Computed values

formula, symmetry, case, lab value, theory, remark, result
tetragonal SnIn2GeN4, "I-42m, No. 121", -, -, r2SCAN, -, lowest optical phonon at the zone centre (negative if imaginary) 72.58 cm⁻¹
orthorhombic ZrSi3CGe3, "Amm2, No. 38", -, -, HSE06, without LO-TO splitting, top optical phonon 788 cm-1
L21 Co2FeAl, -, uniaxial strain ∥ [001]: -2.4%, -, r2SCAN, -, volume 11.2 Å³/atom
trigonal ZrVI6, "P-31m, No. 162", -, -, r2SCAN+D3(BJ), not the ground state, volume 38.0 Å³/atom
Zn6SeS5, P31m, -, -, DD-r2SCANH, -, calculated band gap 3.79 eV
fluorite-type SrCl2, Fm-3m, "+2.4% biaxial strain in the (111) plane, other dimensions held", unstrained SrCl2 (Fm-3m): band gap = 7.5 eV (Cl K and L2), LDA+SOC, -, calculated smallest direct gap 4.943 eV
AlBN2, Cm, -, -, HSE06, -, calculated band gap 4.25 eV
orthorhombic Cd6S5Se, "C222, No. 21", -, -, PET-OMat-S+D3(BJ) (machine-learned potential), without LO-TO splitting, top optical phonon 287 cm-1
tetragonal ZrTa7, "P4/mmm, No. 123", -, -, EAM (force field), -, shear modulus (Hill average) 65.38 GPa; Young's modulus (Hill average) 175.4 GPa; elastic constant C11 283.6 GPa; elastic constant C12 123.4 GPa; elastic constant C13 151.2 GPa; elastic constant C33 242.6 GPa
tetragonal Mg3PtZn2, "P4/mmm, No. 123", at the lattice parameters of Mg3PtAu2, -, HISS, -, calculated band gap 0.00 eV
LiSn2I5, C2, +1% uniaxial strain along [100], -, HSE06, -, calculated band gap 1.72 eV
triclinic Sn2Ge7Si, "P1, No. 1", -, -, PBEsol, -, energy of formation 0.03 eV/atom
AuNiSb2, P-3m1, -, -, PBEsol, -, elastic Debye temperature 213.4 K
monoclinic Sn2O3, "C2/m, No. 12", "+2% (001) biaxial strain, out-of-plane dimension fixed", -, HSE06+D3(BJ), -, calculated band gap 1.97 eV
tetragonal In4GaAl3Sb8, "P-4m2, No. 115", -, -, PBEsol, doubtful: the gap is so narrow that the bands may be inverted, mean electron mass 0.02 m_e
rhombohedral HgZn4S4Te, "R3m, No. 160", -, -, Stillinger-Weber (force field), -, volume 22.7 Å³/atom
cubic PdAl2, "Fm-3m, No. 225", -, -, HSE06, doubtful: it includes the strain energy of another functional's geometry, energy of formation -0.72 eV/atom
BaMg2S3, P-3m1, -, -, HSE06, doubtful: it includes the strain energy of another functional's geometry, energy of formation -1.67 eV/atom
rhombohedral SrCrF6, "R-3, No. 148", -, -, r2SCAN, -, density 3.518 g/cm³; mean distance to the nearest neighbour 1.902 Å; lattice constant a 5.303 Å; lattice constant c 14.74 Å; mean distance from the Sr site to its 6 nearest neighbours 2.441 Å
orthorhombic ZnTiO3, "Pnma, No. 62", -, -, OFR2, -, volume 9.9 Å³/atom
rhombohedral InGaAl3P5, "R3m, No. 160", -, -, AM05, -, calculated band gap 1.12 eV
monoclinic InGa3AsSb3, "Pm, No. 6", -, -, r2SCAN, -, volume 28.8 Å³/atom
tetragonal Cd2HgZnS4, "P-4m2, No. 115", -, -, r2SCAN, -, hole mass (harmonic mean over directions) 0.313 m_e
LiBa2AgP2, P-6m2, on the lattice of LiBa2AgAs2, -, r2SCAN, -, mean distance to the nearest neighbour 2.938 Å; mean distance from the P site to its 3 nearest neighbours 2.670 Å